Simulation summary

At the PBE0 level, hexagonal Ge2Sb2Te5 (P-3m1) (at 3 GPa) (remark: doubtful: the run may have ended in a false, metastable or unconverged electronic or spin state) shows a theoretical direct band gap of 0.518 eV. Measurements on Ge2Sb2Te5 (hexagonal, P-3m1) at ambient pressure find an optical gap of 0.5 eV.
According to PBEsol, Ba$_2$HfZrO$_6$ (P4/mmm) (biaxially strained by -1.6% in the (110) plane) (remark: without LO-TO splitting) has a top zone-centre optical mode of 792 cm^-1.
At the LDA level, Mn2NiAu (P4/mmm) shows an E$_f$ of 0.28 eV/atom.
According to LDA, SiC (P6$_3$/mmc) has an E$_f$ of 0.44 eV/atom. As measured, SiC (phase not stated) has a formation enthalpy of -65.3 kJ/mol (298 K, marked uncertain).
At the r²SCAN level, IrPtSi2 (P21/m) (+2% biaxial strain in the (010) plane, other dimensions held) shows a theoretical bandgap of 0.00 eV.
At the EAM (force field) level, CsCl-type CuZr (+0.8% strain applied along the [110] axis) shows an E$_{strained}$ − E$_{unstrained}$ of 0.540 meV/atom and a uniaxial stress (+ tensile, − compressive) of 1.279 GPa.
According to AM05, Ba3PbTi2O9 (P4mm) (at 15 GPa) has a hole eff. mass (directional harmonic avg.) of 0.526 m_e.
According to optB88-vdW, TaPtSe$_4$ (P2/m) has a DOS near E$_F$ (about ±0.2 eV) of 0.558 states/eV per atom.
According to optB88-vdW, B2 MnPd (Pm-3m) (remark: not the ground state) has a V/N of 15.1 Å3/atom. Experimentally, it has a volume of 15.63 Å³/atom (diffraction).
According to PBE+rVV10L, ScCu$_2$ (I4/mmm) (biaxially strained by +1.6% in the (001) plane) has a V/N of 15.4 Å3/atom.
At the PBE+D3(BJ) level, wurtzite CdSe (biaxially strained by -1.6% in the (11$\bar{2}$0) plane) shows a V/N of 28.5 Å3/atom. In experiments on unstrained CdSe (P63mc), the volume is 28.05 Å³/atom (diffraction).
At the PET-OMat-S (machine-learned potential) level, InGaAlAs$_3$ (P3m1) shows a bulk modulus of 57 GPa.
According to rSCAN, AuGaTe$_2$ (I4/mcm) has a DOS near E$_F$ (about ±0.4 eV) of 0.463 states/eV per atom.
According to PET-OMat-S (machine-learned potential), MnHg2Te3 (Cm) (+4.5% shear strain between [010] and [001]) has an E$_{strained}$ − E$_{unstrained}$ of 2.539 meV/atom and a shear stress τ of 0.508 GPa.
According to SevenNet-0 (machine-learned potential), CoZrO3 (R3c) (remark: without LO-TO splitting) has a top zone-centre optical mode of 684 cm^-1.
According to HSE06, MgZrTiO5 (Amm2) (+1.5% shear strain between [100] and [010]) has a theoretical bandgap of 4.73 eV.